First-principles data

Zr2Cr2AlC3 in P63/mmc, hexagonal by MACE-MPA-0 (machine-learned potential) → polycrystalline shear modulus in the Voigt-Reuss-Hill approximation 108.7 GPa, E_VRH 270.6 GPa, elastic stiffness c11 342.0 GPa, elastic stiffness c12 113.8 GPa, elastic stiffness c13 122.4 GPa, elastic stiffness c33 220.3 GPa
Nb4Ir3Pt in P2/m, monoclinic, external pressure of 7.5 GPa by r²SCAN → cell volume per atom 15.5 Å^3/atom
NiV2O6 in Cmmm, orthorhombic by GGA-PBEsol → magnetic moment per atom 0.14 μB per atom
MgCrGaO4 in Imma, orthorhombic by MACE-MPA-0 (machine-learned potential) (remark: not the ground state) → bulk modulus K 177 GPa
cubic perovskite KNbO3, ε_[001] = +3%, uniaxial by rSCAN → median energy of optical transitions 5.399 eV
Nb2Co2SiGe in P-4m2, +2.4% uniaxial strain along [001], other dimensions held by r²SCAN → strain energy 8.735 meV per atom, σ (uniaxial, tension positive) 7.802 GPa
TiFeCoSi in P4222 by PBEsol+DMFT → largest lasting magnetic moment of any d shell in the paramagnetic regime 0.309 μB, instantaneous d-shell moment (maximum over sites) 1.666 μB, effective mass enhancement 1.488
Cs2KTiF6 in Fm-3m, cubic, -1.5% biaxial strain parallel to (111) by PET-OMat-S (machine-learned potential) → strain energy 1.286 meV per atom, ⟨σ∥⟩ (tension positive) -0.722 GPa
Pt2Te3 in R-3m, rhombohedral by HSEsol → density of states within about 0.2 eV of the Fermi energy 0.219 states/eV per atom
Ba2GaNbO6 in P4/mmm, tetragonal by MACE-MPA-0 (machine-learned potential) → elastic stiffness c44 87.11 GPa, νH 0.253, isotropic aggregate VP 6.166 km/s, isotropic aggregate VS 3.545 km/s, Debye temperature from elastic constants 487.8 K
NbNi5 in F-43m, cubic by MACE-MPA-0 (machine-learned potential) → polycrystalline shear modulus in the Voigt-Reuss-Hill approximation 105.6 GPa, E_VRH 275.3 GPa, elastic stiffness c11 360.7 GPa, elastic stiffness c12 170.3 GPa, elastic stiffness c44 113.1 GPa, νH 0.304
In6WO12 in R-3, rhombohedral, strained +1.8% in shear between [1-100] and [0001] by r²SCAN → theoretical minimum vertical band gap 2.719 eV
Hf2N2Se in P63/mmc, +0.8% biaxial strain in the (0001) plane by r²SCAN → hole conductivity effective mass (directional harmonic mean) 0.421 m_0, strain energy 2.069 meV per atom, ⟨σ∥⟩ (tension positive) 2.890 GPa
Nb3TiC2Sn2 in P3m1, trigonal by OFR2 → density of states within about 0.2 eV of the Fermi energy 0.495 states/eV per atom
Zn4SiGeO8 in C2/m, monoclinic by SevenNet-l3i5+D3(BJ) (machine-learned potential) → cell volume per atom 10.4 Å^3/atom
TiAu2 in I4/mmm by MACE-MPA-0 (machine-learned potential) → cell volume per atom 17.2 Å^3/atom; vs experiment: volume = 16.74 Å³/atom (diffraction)
C18H4F4N4O4 in P-1, triclinic by rVV10 → formation energy from the elements -0.35 eV per atom
IrAgNi2Al4 in I4mm, tetragonal by PET-OMat-S (machine-learned potential) (remark: without LO-TO splitting) → ω_max(Γ) 326 cm⁻¹
Hf2ZrNi4Si4 in Immm, +2% uniaxial strain along [001], other dimensions held by HSE06 → density of states within about 0.4 eV of the Fermi energy 0.252 states/eV per atom, strain energy 6.325 meV per atom, σ (uniaxial, tension positive) 6.835 GPa
TaNi3 in Pmmn, -1% uniaxial strain along [100] by r²SCAN → unit-cell edge length a 4.169 Å, cell parameter along the b axis 5.073 Å, lattice parameter c 4.526 Å, ρ 12.39 g/cc, average nearest-neighbor distance ⟨dNN⟩ 2.510 Å, min. Ni–1NN distance 2.499 Å; vs experiment: TaNi3 (Pmmn): a = 4.24, b = 5.1, c = 4.52 Å (diffraction, on the paper's own axes)
MoCu3S4 in P-43m, cubic by r²SCAN → ρ 4.251 g/cc, average nearest-neighbor distance ⟨dNN⟩ 2.302 Å, unit-cell edge length a 5.452 Å, average S-site bond length (4 nearest neighbors) 2.322 Å
KAlSe2 in I-42d, tetragonal by r²SCAN → cell volume per atom 28.7 Å^3/atom
NpFe2Si2 in I4/mmm, tetragonal by GGA-PBEsol → cell volume per atom 14.2 Å^3/atom
TaMoRh8 in Cmmm by r2SCAN+SOC → theoretical Eg 0.00 eV
MoWIr6Ge8 in R3, at 12 GPa by LDA → density of states within about 0.4 eV of the Fermi energy 0.511 states/eV per atom
Cu4CdHgCl8 in Amm2, orthorhombic by HSE06 → theoretical Eg 1.96 eV
C14H10Br2 in P21/c, monoclinic, external pressure of 0.5 GPa by HLE17 → theoretical minimum vertical band gap 3.750 eV
Hf4S in Pm-3m, cubic by MACE-MPA-0 (machine-learned potential) → isotropic aggregate VP 4.506 km/s, isotropic aggregate VS 2.298 km/s, Debye temperature from elastic constants 274.2 K
MnFeGe in Pmmn, orthorhombic, ε_biax = +2.4% in the (001) plane, all other strains zero by GGA-PBEsol → average nearest-neighbor distance ⟨dNN⟩ 2.432 Å, min. Fe–1NN distance 2.425 Å, longest Fe bond length in the first coordination shell 2.703 Å
Ga4Al3P4As3 in Imm2, orthorhombic by optB88-vdW (remark: doubtful: it includes the strain energy of another functional's geometry) → formation energy from the elements -0.51 eV per atom
Li2SrNb2O7 in I4/mmm by HSE06 → cell volume per atom 11.7 Å^3/atom; vs experiment: volume = 11.76 Å³/atom (diffraction)
Y5HfN6 in C2/m, monoclinic, external pressure of 5 GPa by r²SCAN → unit-cell edge length a 5.856 Å, cell parameter along the b axis 10.14 Å, lattice parameter c 5.851 Å, ρ 7.171 g/cc, average nearest-neighbor distance ⟨dNN⟩ 2.327 Å, min. N–1NN distance 2.282 Å